| Crystal | Space group | lab value | Functional | Bulk modulus [GPa] |
|---|---|---|---|---|
| WCoB | Pnma | - | PBEsol | 358 |
| AlWO4 | Pmn21 | - | r2SCAN+U | 137 |
| platinum monosulfide (PtS) | P6₂22 | - | r2SCAN | 155 |
| CaZnO₂ | Pnma | - | r2SCAN | 109 |
| Gd3Ga5O12 | Ia-3d | bulk modulus = 169 GPa (X-ray diffraction in a diamond-anvil cell to 10.2 GPa) | r2SCAN | 173 |
| ordered Rb₀.₇₅Li₀.₂₅Br | Pmmn | - | r2SCAN+rVV10 | 17 |
| Zr₃CuSi₃As₃ | P4/nmm | - | r2SCAN | 130 |
| hexagonal beryllium nitride | - | - | r2SCAN+rVV10 | 224 |